Calculated properties

With PBEsol, we obtain for trigonal CsYSnCl6 [P312, no. 149] (under biaxial strain of -2.25% in the (0001) plane, other dimensions fixed) (remark: without LO-TO splitting) a top zone-centre optical mode of 259 cm⁻¹. With N12, we obtain for CaC2-type YC2 (uniaxial strain ε = -1% along [110]) (remark: without LO-TO splitting) a top zone-centre optical mode of 1712 cm⁻¹. Calculations on tetragonal Zr2Ti2GeSi [P4mm, no. 99] with HISS (remark: without LO-TO splitting) yield a top zone-centre optical mode of 358 cm⁻¹. With SevenNet-l3i5 (machine-learned potential), we obtain for cubic BaSi2 (uniaxial strain ε = +0.5% along [001]) (remark: without LO-TO splitting) a top zone-centre optical mode of 232 cm⁻¹. Measurements on BaSi2 (orthorhombic, Pnma) find a highest zone-centre phonon of 486 cm⁻¹ (film, Raman microscopy). Calculations on tetragonal Mg5CdPt4Au2 [I4/mmm, no. 139] (at p = 10 GPa) with PBEsol (remark: without LO-TO splitting) yield a top zone-centre optical mode of 352 cm⁻¹. With PBEsol, we obtain for Cu4TiTe4 [I-42m] (remark: without LO-TO splitting) a top zone-centre optical mode of 282 cm⁻¹. Calculations on rhombohedral Pb3CdS4 [R-3m, no. 166] with r2SCAN (remark: without LO-TO splitting) yield a top zone-centre optical mode of 247 cm⁻¹. With r2SCAN, we obtain for cubic MgRuPdIn [F-43m, no. 216] (biaxially strained by -1.6% in the (111) plane) (remark: without LO-TO splitting) a top zone-centre optical mode of 295 cm⁻¹. With PBEsol, we obtain for cubic NbCo2Cu [Fm-3m, no. 225] (biaxially strained by +0.75% in the (001) plane) (remark: without LO-TO splitting) a top zone-centre optical mode of 251 cm⁻¹. Calculations on β-KrF2 (at p = 0.5 GPa) with r²SCAN+rVV10 (remark: without LO-TO splitting) yield a top zone-centre optical mode of 525 cm⁻¹. With PET-MAD-S 1.6+D3(BJ) (machine-learned potential), we obtain for rhombohedral Na3LuBr6 [R3, no. 146] (remark: without LO-TO splitting) a top zone-centre optical mode of 175 cm⁻¹. With WC, we obtain for BaHgSn [P-6m2] (remark: without LO-TO splitting) a top zone-centre optical mode of 157 cm⁻¹. With PBEsol, we obtain for Cs2LiAlCl6 [Fm-3m] (+1.5% biaxial strain in the (111) plane) (remark: without LO-TO splitting) a top zone-centre optical mode of 333 cm⁻¹. With r2SCAN, we obtain for CsCl-type CoAl (applied [110]–[001] shear of +3.6%) (remark: without LO-TO splitting) a top zone-centre optical mode of 375 cm⁻¹. Calculations on tetragonal Ta3Mn2Fe [P4/mmm, no. 123] (in the unit cell of V3Mn2Fe) with PBEsol (remark: without LO-TO splitting) yield a top zone-centre optical mode of 343 cm⁻¹. Calculations on cubic ordered In0.25Al0.75Sb [P-43m, no. 215] with PBEsol (remark: without LO-TO splitting) yield a top zone-centre optical mode of 320 cm⁻¹. Calculations on triclinic ordered Ta0.5Nb0.5W5 [P-1, no. 2] with PBEsol (remark: without LO-TO splitting) yield a top zone-centre optical mode of 253 cm⁻¹. Calculations on tetragonal MgCdHg2Se4 [I-42m, no. 121] (uniaxial strain ε = +0.8% along [100]) with PBE0 (remark: without LO-TO splitting) yield a top zone-centre optical mode of 271 cm⁻¹. Calculations on AlB2-type VB2 [P6/mmm, no. 191] (uniaxial strain ε = -1.5% along [0001]) with r2SCAN (remark: without LO-TO splitting) yield a top zone-centre optical mode of 929 cm⁻¹. Calculations on monoclinic ordered Cs2Se0.5S2.5 [Cm, no. 8] with PBEsol (remark: without LO-TO splitting) yield a top zone-centre optical mode of 453 cm⁻¹. Calculations on Y2RuZn2 [I4/mmm] with PBEsol (remark: without LO-TO splitting) yield a top zone-centre optical mode of 201 cm⁻¹. With r2SCAN, we obtain for tetragonal BaAg2Pb2 [I4/mmm, no. 139] (remark: without LO-TO splitting) a top zone-centre optical mode of 122 cm⁻¹. Calculations on monoclinic Ca2ZnCd3Ga2Al2 [C2, no. 5] (applied [001]–[010] shear of +2.25%) with r2SCAN (remark: without LO-TO splitting) yield a top zone-centre optical mode of 264 cm⁻¹. Calculations on rhombohedral BaSrBiVO6 [R3, no. 146] (in the unit cell of BaSrBiSbO6) with PET-OMat-S (machine-learned potential) (remark: without LO-TO splitting) yield a top zone-centre optical mode of 702 cm⁻¹.